DFT results

crystal; space group; case; theory; calculated energy gap [eV]; measured
GaYN2; No. 115; -2% isotropic strain within the (001) plane; GW (G0W0@PBEsol); 1.38; -
NaPF6; No. 225; +1.5% isotropic strain within the (001) plane; HSE06@PBE; 9.72; -
NbWC2; No. 25; at the lattice parameters of WVC2; PW91; 0.00; -
Al3CuPtRh; No. 99; -; DFT-PBE; 0.00; -
ordered Sc0.5Al0.5N; No. 156; -; GW (G0W0@PBEsol); 4.34; -
ordered Ge0.75Si0.25; No. 115; +3% isotropic strain within the (001) plane; vdW-DF-cx; 0.00; -
GaScYN3; No. 156; -; PBE0; 2.55; -
ZnO; No. 216; uniaxially strained by -4.5% along [111], zero transverse strain; revPBE; 0.65; unstrained ZnO (zinc blende, F-43m): band gap = 3.27 eV
InP; -; under an applied pressure of 3 GPa; GW (G0W0@PBE); 1.46; InP (zincblende, F-43m) at ambient pressure: band gap = 1.34 eV (300 K, direct)
low quartz (SiO2); -; +3% isotropic strain within the (0001) plane; HSE06@PBE; 7.50; unstrained SiO2 (quartz, P3121): band gap = 9.0 eV (approximate)
Mg2Si; Fm-3m; -; DFT-HSE06; 0.56; band gap = 0.77 eV (extrapolated to 0 K)
2H-SnS2; -; -; PBE+D3(BJ); 1.19; band gap = 2.3 eV (hexagonal)